Relaxed structures from a DFT study of Pt on Cd's site in CdTe (F-43m)

They can include metastable forms and reference structures, such as a clean host or a free molecule. Learned potentials proposed many of the starting structures, and made any amorphous part.

A periodic cell (Cd26PtTe27), relaxed in HSE06 with forces of up to 0.20 eV/Å left:
54
Lattice="9.7754 0 -9.7754 0 9.7754 -9.7754 9.7754 9.7754 0" pbc="T T T"
Te 18.191 17.947 -18.055
Te 11.287 11.335 -17.968
Te 14.676 14.72 -17.935
Cd 6.669 9.766 -16.391
Cd 12.988 9.853 -16.309
Cd 16.273 13.068 -16.299
Te 11.458 8.13 -14.654
Te 8.196 11.393 -14.689
Te 14.661 11.426 -14.668
Te 11.435 14.725 -14.653
Te 17.892 14.721 -14.681
Te 14.665 18.042 -14.666
Cd 6.475 12.943 -13.057
Cd 9.752 3.322 -13.047
Cd 6.482 6.599 -13.049
Cd 9.813 9.771 -13.045
Cd 16.35 9.853 -13.04
Cd 13.058 13.077 -13.032
Te 11.42 4.906 -11.413
Te 8.146 8.172 -11.41
Te 14.749 8.151 -11.417
Te 18.045 11.343 -11.385
Te 4.814 11.381 -11.37
Te 11.445 11.395 -11.421
Te 8.12 14.564 -11.436
Te 14.651 14.726 -11.394
Te 11.136 17.962 -11.285
Pt 9.764 0.05 -9.789
Cd 6.584 3.285 -9.837
Cd 9.791 6.554 -9.789
Cd 6.493 9.779 -9.77
Cd 13.087 9.769 -9.805
Cd 9.786 12.997 -9.785
Cd 6.618 16.314 -9.791
Cd 12.938 16.334 -9.759
Cd 12.98 3.277 -9.716
Te 8.162 4.907 -8.161
Te 4.827 8.163 -8.156
Te 11.426 8.172 -8.161
Te 14.759 11.369 -8.201
Te 8.121 11.404 -8.145
Te 11.446 14.562 -8.131
Cd 6.483 6.532 -6.557
Cd 9.825 3.313 -6.521
Cd 0.094 6.484 -6.508
Cd 13.075 6.598 -6.502
Cd 9.768 9.781 -6.531
Cd 13.106 12.943 -6.518
Te 4.906 4.848 -4.906
Te 8.114 8.144 -4.923
Te 11.377 11.403 -4.884
Cd 9.689 6.497 -3.277
Cd 3.33 6.522 -3.248
Cd 12.897 9.782 -3.166
